| Compound | Space group | Case | Method | Remark | Result | observed |
|---|---|---|---|---|---|---|
| CuMgO2 | #187 | - | TPSS | doubtful: it includes the strain energy of another functional's geometry | E_form -1.60 eV atom⁻¹ | - |
| HfTe2I2 | - | sheet | HSE06@PBE | - | calculated lowest direct bandgap 1.881 eV | - |
| Ga2In3P4As | #160 | - | LAK | - | calculated electronic band gap 1.13 eV | - |
| SnSiC2 | P-4m2 | - | PET-OMat-S (machine-learned potential) | - | V/N 13.2 Å3/atom | - |
| Al2CuCo2 | #166 | - | PBEsol | - | magnetic moment 0.42 μB/atom | - |
| Li8SnO6 | P63cm | - | HSE06@PBE | - | calculated lowest direct bandgap 4.065 eV | - |
| KBiHf2S6 | P4/mmm | - | r2SCAN | - | E_form -1.20 eV atom⁻¹ | - |
| HgCdBr2I2 | #115 | uniaxial strain ∥ [110]: +1%, transverse dimensions constant | PBE+D3(BJ) | - | E(ε) − E(0) 0.164 meV atom⁻¹; uniaxial normal stress (compression negative) 0.200 GPa | - |
| NbTaO5 | #10 | -0.75% [010] uniaxial strain | SevenNet-l3i5 (machine-learned potential) | - | V/N 18.2 Å3/atom | - |
| Pt2Pd3Ge2Sn3 | P3m1 | at 6 GPa | optB88-vdW | - | average DOS within approximately ±0.2 eV of the Fermi level 0.443 states/eV per atom | - |
| ZnCdF4 | - | two-dimensional (2D) nanosheet | PBEsol | - | E_vac − E_VBM 8.73 eV | - |
| hexagonal WC | #187 | - | revPBE | - | V/N 10.6 Å3/atom | volume 10.38 Å³/atom (diffraction) |